SnS (Pnma): calculated and measured properties

Debye temperature: calculated: LDA 255.6 K; PBEsol 247.6 K; PET-MAD-S 1.6 (machine-learned potential) 202.6 K | expt.: 270 K (orthorhombic, 80 K)
Electron mass: calculated: r2SCAN 0.21 m_e | expt.: 0.45 m_e (orthorhombic, density-of-states)
Volume: calculated: AM05 23.66 Å³/atom; PBEsol 23.48 Å³/atom; optB86b-vdW 24.3 Å³/atom; HSE06+D3 23.06 Å³/atom; SevenNet-0 (machine-learned potential) 25.65 Å³/atom; PET-OMat-S (machine-learned potential) 25.66 Å³/atom; MACE-MPA-0 (machine-learned potential) 26.13 Å³/atom; HSEsol 23.74 Å³/atom; MS0 25.03 Å³/atom; vdW-DF-cx 23.68 Å³/atom; SevenNet-l3i5 (machine-learned potential) 25.48 Å³/atom; PET-OMAD-S (machine-learned potential) 23.23 Å³/atom; LDA 23.04 Å³/atom; PBE 25.94 Å³/atom | expt.: 24.19 Å³/atom (diffraction)
Hole mobility at 300 K: calculated: PBEsol on HSE06 bands with spin–orbit coupling 264 cm²/(V s) | expt.: 90 cm²/(V s) (single crystal, 1e+18 carriers per cm³, 300 K, p-type); 7.32 cm²/(V s) (polycrystal, 9e+14 carriers per cm³, 295 K, Hall mobility, van der Pauw Hall effect)
Transverse speed of sound: calculated: LDA 2.202 km/s; PBEsol 2.149 km/s; PET-MAD-S 1.6 (machine-learned potential) 1.802 km/s | expt.: 1701 m/s, or 1.701 km/s (ultrasonic pulse echo)